DFT results

[DFT-r2SCAN] BiGa2N3 [P3m1, #156]: volume per atom = 14.0 Å^3/atom
[rSCAN] WMoSe4, 2D sheet, ε_biax = +2% in plane: valence band maximum below the vacuum level = 5.61 eV
[DFT-r2SCAN] Ta2Nb2V3N7 [C2/m, #12], (001) in-plane biaxial strain of -1.2%: volume per atom = 9.9 Å^3/atom
[PW91] K6HgTe4 [P63mc, #186]: calculated minimum vertical band gap = 1.321 eV
[rev-vdW-DF2] TiMoTe4, 2D sheet, uniaxial ε = -2% along the shortest lattice translation: N(E) within ~0.2 eV of EF = 0.623 states/eV per atom
[DFT-PBEsol] MgNiFe4O8 [R3m, #160], (0001) in-plane biaxial strain of -1.6% (remark: not the ground state; doubtful: the cells may be in different spin or electronic states, so their differences needn't come from the stated change): N(E) within ~0.4 eV of EF = 0.766 states/eV per atom, spin polarisation near the Fermi level = -59.32 %, largest atomic spin magnetic moment = 3.434 μ_B, E(ε) − E(0) = 30.91 meV atom⁻¹, average in-plane normal stress (+ tensile, − compressive) = -4.959 GPa
[DFT-PBEsol] Pb2SnHfO6 [R3m, #160]: density = 9.610 g/cm³, average nearest-neighbor distance = 2.118 Å, a = 5.795 Å, unit-cell edge length c = 14.39 Å
[MACE-MPA-0 (machine-learned potential)] 15R-SiC: volume per atom = 10.6 Å^3/atom [observed: SiC (P3m1): volume = 10.34 Å³/atom (diffraction)]
[DFT-PBEsol] SbNO [P21/c, #14]: volume per atom = 11.9 Å^3/atom
[DFT-PBEsol] SnGeO3 [Amm2, #38]: calculated minimum vertical band gap = 2.880 eV
[HSE06@PBE] SnSi6Ge7 [C2, #5]: calculated Eg = 1.06 eV
[vdW-DF-C09] NaSr2SiI [P4mm, #99]: calculated Eg = 0.00 eV
[DFT-PBEsol] cubic PrO2, at p = 12 GPa: N(E) within ~0.2 eV of EF = 2.448 states/eV per atom, average electron speed at the Fermi level = 0.496 10⁵ m/s, spin polarisation near the Fermi level = 100 %, largest atomic spin magnetic moment = 1.096 μ_B [observed: PrO2 (Fm-3m) at ambient pressure: ordered moment = 0.6 μB (for Pr, low temperature, approximate value)]
[DFT-r2SCAN] Li2CuAs [Fm-3m, #225]: N(E) within ~0.2 eV of EF = 0.272 states/eV per atom, average electron speed at the Fermi level = 5.549 10⁵ m/s
[DFT-r2SCAN] SnSi3C2Ge2 [Pmm2, #25], (001) in-plane biaxial strain of +1%: a = 3.172 Å, b-axis length = 7.900 Å, unit-cell edge length c = 5.364 Å, density = 4.599 g/cm³, average nearest-neighbor distance = 2.087 Å, min. Ge–1NN distance = 2.387 Å
[DFT-r2SCAN] GeSnSe4, 2D sheet, ε_biax = +0.8% in plane: E_vac − E_CBM = 5.69 eV
[DFT-PBE] CoNiIn2 [P4/mmm, #123], (100) in-plane biaxial strain of +2%: N(E) within ~0.2 eV of EF = 0.565 states/eV per atom, average electron speed at the Fermi level = 4.606 10⁵ m/s, spin polarisation near the Fermi level = 0.62 %, largest atomic spin magnetic moment = 0.514 μ_B
[DFT-r2SCAN] WN [C2/m] (remark: doubtful: it includes the strain energy of another functional's geometry): structural energy difference relative to the P63mc form = 129.3 meV atom⁻¹
[PET-OMat-S+D3(BJ) (machine-learned potential)] SnSi7C8 [R3m, #160], +1% biaxial strain parallel to (0001), zero out-of-plane strain: E(ε) − E(0) = 3.470 meV atom⁻¹, average in-plane normal stress (+ tensile, − compressive) = 5.019 GPa
[DFT-PBEsol] Al2AsSb [R3m, #160]: density = 3.994 g/cm³, average nearest-neighbor distance = 2.529 Å, a = 4.189 Å, unit-cell edge length c = 41.14 Å, avg. NN distance at the Al site (4 neighbors) = 2.569 Å
[PET-OMat-S (machine-learned potential)] MgSiN2 [R3m, #160]: heat of formation = -0.88 eV per atom
[DFT-PBEsol] SrGa2 [P6/mmm, #191]: Debye temperature from elastic constants = 293.7 K
[DFT-r2SCAN] ZrTi3Si4 [Cmc21], +3% biaxial strain in the (100) plane: a = 7.199 Å, b-axis length = 10.47 Å, unit-cell edge length c = 6.854 Å, density = 4.463 g/cm³, average nearest-neighbor distance = 2.515 Å, min. Zr–1NN distance = 2.674 Å
[rigid-ion Morse (force field)] CuFeSn2O6 [R3, #146]: frequency of the lowest Γ-point optical mode (negative values denote imaginary frequencies) = 79.92 cm-1
[DFT (LDA)] SbI3 [P-31m, #162]: isotropic shear modulus μ (Hill approximation) = 6.75 GPa, Young's modulus E in the Hill approximation = 17.29 GPa, C11 = 29.23 GPa, C12 = 9.73 GPa, C13 = 5.87 GPa
[PET-MAD-S 1.6 (machine-learned potential)] SiGe2C [P-4m2], +1% uniaxial strain along [100]: frequency of the lowest Γ-point optical mode (negative values denote imaginary frequencies) = 143.4 cm-1
[DFT-PBEsol] TiSi2O6 [C2]: calculated minimum vertical band gap = 4.322 eV
[DFT-PBE] MnFeNi6 [P4/mmm, #123], (001) in-plane biaxial strain of -0.75%: N(E) within ~0.2 eV of EF = 0.724 states/eV per atom, spin polarisation near the Fermi level = -41.52 %, largest atomic spin magnetic moment = 3.337 μ_B, E(ε) − E(0) = 1.065 meV atom⁻¹, average in-plane normal stress (+ tensile, − compressive) = -1.888 GPa
[DFT-PBEsol] GeSiC2 [P3m1, #156]: K0 = 204 GPa
[DFT-r2SCAN] Se [C2/m, #12], at p = 6 GPa: a = 6.590 Å, b-axis length = 3.700 Å, unit-cell edge length c = 5.169 Å, density = 6.245 g/cm³, average nearest-neighbor distance = 2.620 Å, min. Se–1NN distance = 2.602 Å [observed: Se (phase not stated) at ambient pressure: density = 4.81 g/cm³ (printed as specific gravity)]
[DFT-PBEsol] B2 ScAg [Pm-3m, #221]: K0 = 93 GPa
[DFT-HSE06] Ti2Si3C5 [P3m1, #156], uniaxially strained by +1% along [0001]: calculated Eg = 1.88 eV